DFT results

Formula  Symmetry  System  expt.  Theory  Result
monoclinic Ba2NdBiO6  P2_1/c, #14  compare: mixture  -  PBEsol against the same mixture  formation energy with respect to competing phases (PBEsol) -59 meV atom⁻¹
ThCu2P2  P-3m1  -  volume = 18.18 Å³/atom (diffraction)  r2SCAN  mean atomic volume 18.1 Å^3/atom
CsSr2NpO6  R3m  -  -  r2SCAN  calculated energy band gap 1.36 eV
monoclinic BeB6  C2/m, #12  -  -  PBE  mean atomic volume 6.9 Å^3/atom
orthorhombic GaTaO4  P2_12_12, #18  -  -  r2SCAN  magnetization M 0.00 μB per atom
Na2ReBr6  Fm-3m  -  -  r²SCAN+rVV10  E_form -0.95 eV atom⁻¹
rhombohedral Ba2Ce2Th3O11  R-3m, #166  -  -  r²SCAN+U  calculated density 8.00 g/cm³; energy relative to the most stable decomposition products 26 meV atom⁻¹
orthorhombic ReMnSi  Pnma, #62  -  -  r2SCAN  E_form -0.27 eV atom⁻¹
Ti2TaN3  Immm  -  -  PBE  magnetization M 0.00 μB per atom
cubic MoMnCo21B6  F-43m, #216  -  -  r2SCAN  mean atomic volume 9.7 Å^3/atom
monoclinic Fe4Cr2O9  Cm, #8  -  -  r²SCAN+U  mean atomic volume 10.4 Å^3/atom
orthorhombic CaFe2O4  Cmmm, #65  -  CaFe2O4 (Pnma): formation enthalpy = -1476.5 kJ/mol (298 K)  r²SCAN+U  E_form -2.07 eV atom⁻¹
polar LiOsO3  -  -  -  r²SCAN+rVV10  E_form -1.55 eV atom⁻¹
Ca2AlSbO6  Fm-3m  -  -  PBE  calculated density 4.67 g/cm³; energy relative to the most stable decomposition products 89 meV atom⁻¹; cohesive energy 5.30 eV atom⁻¹
cubic KLi2Sb  Fm-3m, #225  -  -  r2SCAN  calculated density 3.11 g/cm³; energy relative to the most stable decomposition products 72 meV atom⁻¹; cohesive energy 2.26 eV atom⁻¹
triclinic Re3S4Br  P-1, #2  -  -  PBE  mean atomic volume 25.0 Å^3/atom
inverse perovskite Sc3InC  -  -  -  r²SCAN+rVV10  calculated density 4.67 g/cm³; energy relative to the most stable decomposition products -178 meV atom⁻¹; cohesive energy 5.43 eV atom⁻¹; DOS at EF 0.07 per eV per atom
rhombohedral MnPtI6  R-3, #148  -  -  r²SCAN+U+rVV10  E_form -0.33 eV atom⁻¹
hexagonal Ni3Pd3In2Si  P-62m, #189  -  -  r2SCAN  calculated density 9.46 g/cm³; energy relative to the most stable decomposition products 129 meV atom⁻¹; cohesive energy 4.36 eV atom⁻¹; DOS at EF 0.42 per eV per atom
cubic Cu3S2  F-43m, #216  no spin  -  r2SCAN  mean atomic volume 15.8 Å^3/atom
monoclinic YCdO2Cl  P2/m, #10  -  -  r²SCAN+U  magnetization M 0.00 μB per atom
trigonal Li3TlO3  P-31m, #162  -  -  HSE06  E_form -1.38 eV atom⁻¹
trigonal BeCO3  P3_121, #152  -  -  r2SCAN  mean atomic volume 8.7 Å^3/atom
rhombohedral BiRhCl6  R-3, #148  -  -  r²SCAN+rVV10  rigidity modulus 21 GPa; E-modulus 54 GPa
monoclinic CaSiB2O6  C2/c, #15  -  -  PBE  calculated density 3.67 g/cm³; cohesive energy 6.32 eV atom⁻¹
rhombohedral NaMnCrF6  R3, #146  -  NaMnCrF6 (phase not stated): saturation moment per atom = 0.67 μB (4.2 K)  PBE  magnetization M 0.89 μB per atom
rhombohedral GdInF6  R-3, #148  -  -  r2SCAN  calculated density 4.23 g/cm³; energy relative to the most stable decomposition products 71 meV atom⁻¹; cohesive energy 5.00 eV atom⁻¹
tetragonal SrAu4In4  P4/nbm, #125  -  -  r2SCAN  mean atomic volume 24.8 Å^3/atom
monoclinic Cs3Mn2F9  Cm, #8  -  -  r²SCAN+U+rVV10  mean atomic volume 18.1 Å^3/atom
trigonal MgNiO(OH)F  P3m1, #156  -  -  r²SCAN+U  E_form -2.15 eV atom⁻¹
orthorhombic ThIr2B2  Fddd, #70  -  -  PBEsol  mean atomic volume 14.8 Å^3/atom
YCo4Al  P6222  -  YCo4Al (alloy, P6/mmm): saturation moment per atom = 0.7 μB (4 K, magnetisation to 9 T)  r2SCAN  magnetization M 1.05 μB per atom